First-principles data

Q: What does r2SCAN+U+rVV10 give for monoclinic FeBr₂·2H₂O (C2/m)?
A: The atomic volume is 14 Å³/atom.

Task: estimate the r2SCAN result for SmAu4In2 (I4/mmm).
Answer: atomic volume 21 Å³/atom

Task: estimate the r2SCAN result for Co2Al3 (P-3m1).
Answer: atomic volume 13 Å³/atom

In experiments on Sc2W3O12 (Pbcn), the volume is 18.16 Å³/atom (300 K, diffraction).
Task: estimate the r2SCAN result for rhombohedral scandium tungstate (R32).
Answer: atomic volume 19 Å³/atom

Q: What does r2SCAN+rVV10 give for triclinic CuKP₂S₆ (P1)?
A: The atomic volume is 22 Å³/atom.

Q: What does r2SCAN give for monoclinic K₃NCl₆ (C2/m)?
A: The atomic volume is 30 Å³/atom.

Q: What does r2SCAN give for tetragonal PbBaAs (P4/nmm)?
A: The atomic volume is 36 Å³/atom.

Measurements on Sb2TeSe2 (R3m) find a volume of 28.79 Å³/atom (diffraction).
Q: What does HSE06+D3 give for rhombohedral Sb₂TeSe₂ (R3m)?
A: The atomic volume is 28 Å³/atom.